Computed values

According to DFT-r2SCAN, the trigonal TiMnAs2(20-21) surface (space group No. 164) has a γ_surf of 1.22 J/m^2.
At the DFT-r2SCAN level, the orthorhombic Ti4Al(100) surface (space group No. 74) shows an electron work function of 4.18 eV.
At the DFT-r2SCAN level, Rb2HfO3 (space group Cmcm) shows a net magnetization of 0.00 μB/atom.
According to DFT-r2SCAN, the (001) surface of Y2HgO4 (space group C2/m) has a γ_surf of 0.64 J/m^2.
At the DFT-r2SCAN level, the rhombohedral NaY2F7(01-12) surface (space group No. 166) shows a γ_surf of 0.42 J/m^2.
At the DFT-r2SCAN level, Ag2CrO4 (space group Pnma) shows a mean atomic volume of 13.7 Å^3/atom. In experiments on it, the volume is 13.99 Å³/atom (diffraction).
According to r²SCAN+rVV10, cubic CaBi3 (space group No. 221) has a D_calc of 9.18 g cm⁻³, an E_hull (compound itself excluded from the hull) of 56 meV per atom, a cohesion energy of 2.89 eV/atom and a N(EF) of 0.40 per eV per atom.
At the r²SCAN+rVV10 level, the orthorhombic Li2(OH)I(101) surface (space group No. 62) shows an ionisation energy of 6.47 eV.
At the DFT-HSE06 level, tetragonal MgInGaTe4 (space group No. 82) shows a computed VBM–CBM gap of 2.13 eV.
According to DFT-r2SCAN, orthorhombic Fe2CoAl (space group No. 47) has a maximum on-site magnetic moment of 2.86 μ_B, a net magnetization of 1.55 T, an abs(P(EF)) of 45 % and an energetic preference for ferromagnetism over the lowest-lying alternative ordering of 71 meV per magnetic atom.
At the r²SCAN+rVV10 level, orthorhombic ZnAlON (space group No. 26) shows a computed minimum vertical gap between the valence and conduction bands of 2.89 eV.
According to r²SCAN+rVV10, MgZnS2 (space group Pna21) has a mean atomic volume of 20.9 Å^3/atom.
At the HSE06+D3 level, orthorhombic ordered Sb2Te1.5S1.5 (space group No. 26) shows a computed VBM–CBM gap of 0.69 eV.
According to rev-vdW-DF2, Mg2Ga2S5 (space group P-3m1) has a net magnetization of 0.00 μB/atom.
At the DFT-PBEsol level, Pd2InTe (space group P-6m2) (wavelength: 633, thickness: 10) shows a lowest principal plasma energy of 3.95 eV, a plasma frequency anisotropy ωp,mid/ωp,max along the principal axes of 1, a R at 633 nm of 58 %, a plasmonic quality factor −ε1/ε2 at 633 nm of 0.06, a CIELAB L* of 81 and a color coordinate a* of -3.
According to DFT-r2SCAN, monoclinic Pd4Cu3 (space group No. 12) has a formation energy from the elements of -0.02 eV/atom.
At the r²SCAN+D4 level, HfS2Br2 (space group C2/m) shows a net magnetization of 0.00 μB/atom.
According to DFT-r2SCAN, tetragonal NiIr3 (space group No. 139) has a Fermi velocity (RMS average) of 4.66 10⁵ m/s, a Drude plasma frequency for E ∥ a of 7.13 eV, a b-axis plasma frequency of 7.13 eV and a plasma energy along the c direction of 4.69 eV.
According to DFT-r2SCAN, orthorhombic Ba3GeO (space group No. 62) has a r2SCAN-calculated ε_inf of 14.06.
According to Boltzmann equation in the hybrid HSE06, triclinic InV3O8 (space group No. 1) (remark: without scattering by spins) has an anisotropy factor κ_lat(max)/κ_lat(min) at room temperature from the BTE with the HSE06 hybrid functional of 1.59, a smallest principal value of the HSE06 BTE lattice thermal conductivity tensor at room temperature of 2.72 W/(m K), a HSE06-BTE ⟨κl⟩ at room temperature of 3.61 W/(m K) and a HSE06 mean lattice thermal conductivity κ_lat at room temperature including boundary scattering in 50 nm grains of 2.4 W/(m K).
According to r²SCAN with the gap of HSE06, with independent particles, monoclinic Tl2Ti4O9 (space group No. 12) has a film extinction coefficient at 365 nm of 0.00 and a refractive index n of the film at 365 nm of 2.53.
According to DFT-r2SCAN, paolovite (Pd2Sn) has a shear modulus G of 22 GPa and an elastic modulus of 63 GPa.
According to HSEsol, monoclinic ordered Mg0.5Cd0.5Te0.25S0.75 (space group No. 5) has a computed minimum vertical gap between the valence and conduction bands of 2.61 eV, a bandgap calculated with spin–orbit coupling (SOC) of 2.49 eV, a D_calc of 4.03 g cm⁻³ and an E_hull (compound itself excluded from the hull) of 99 meV per atom.
According to isotropic Eliashberg theory in r²SCAN, orthorhombic Pd3Zn4 (space group No. 71) has a r2SCAN-based isotropic Migdal–Eliashberg critical temperature corrected for spin-orbit interaction where applicable of 0.0 K.
According to r²SCAN+U, rhombohedral MgMnTi2O6 (space group No. 146) has a net magnetization of 0.00 μB/atom.
At the DFT-PBEsol level, the hexagonal MgIr2(10-12) surface (space group No. 194) shows a γ_surf of 2.03 J/m^2.
At the DFT-r2SCAN level, cubic PuGe3 (space group No. 221) shows a formation energy from the elements of -0.39 eV/atom.
According to r²SCANh, hexagonal Tl3TaO4 (space group No. 173) has a computed minimum vertical gap between the valence and conduction bands of 4.03 eV, a bandgap calculated with spin–orbit coupling (SOC) of 3.58 eV, a D_calc of 7.13 g cm⁻³ and an E_hull (compound itself excluded from the hull) of 50 meV per atom.
At the DFT-r2SCAN level, cubic Mg3N2 (space group No. 206) shows a κL along a at room temperature (BTE, r2SCAN) of 14.47 W/(m K), a b-axis lattice thermal conductivity at room temperature from the Boltzmann transport equation with r2SCAN of 14.47 W/(m K), a phonon thermal conductivity along the c axis at room temperature from r2SCAN Boltzmann transport calculations of 14.47 W/(m K), a r2SCAN BTE mean free path Λ50 at 50% thermal conductivity accumulation at room temperature of 68.5 nm, an isotope-pure κph at room temperature, averaged over directions (BTE, r2SCAN) of 14.93 W/(m K) and a 4ph scattering rate Γ_4ph normalised by the total rate for heat-carrying modes at room temperature (BTE with r2SCAN force constants) of 1.7 %.
According to DFT-r2SCAN, orthorhombic HfZr2N4 (space group No. 62) has a D_calc of 8.25 g cm⁻³, an E_hull (compound itself excluded from the hull) of 78 meV per atom and a cohesion energy of 7.02 eV/atom.
At the DFT-r2SCAN level, orthorhombic Hg2BeTe3 (space group No. 36) shows a bulk modulus B0 of 45 GPa.
At the DFT-HSE06 level, cubic antiperovskite Sr3SbN shows a birefringence at 193 nm from the HSE06 band structure of 0.000 and a real part of the complex refractive index at 193 nm from HSE06 bands of 0.87.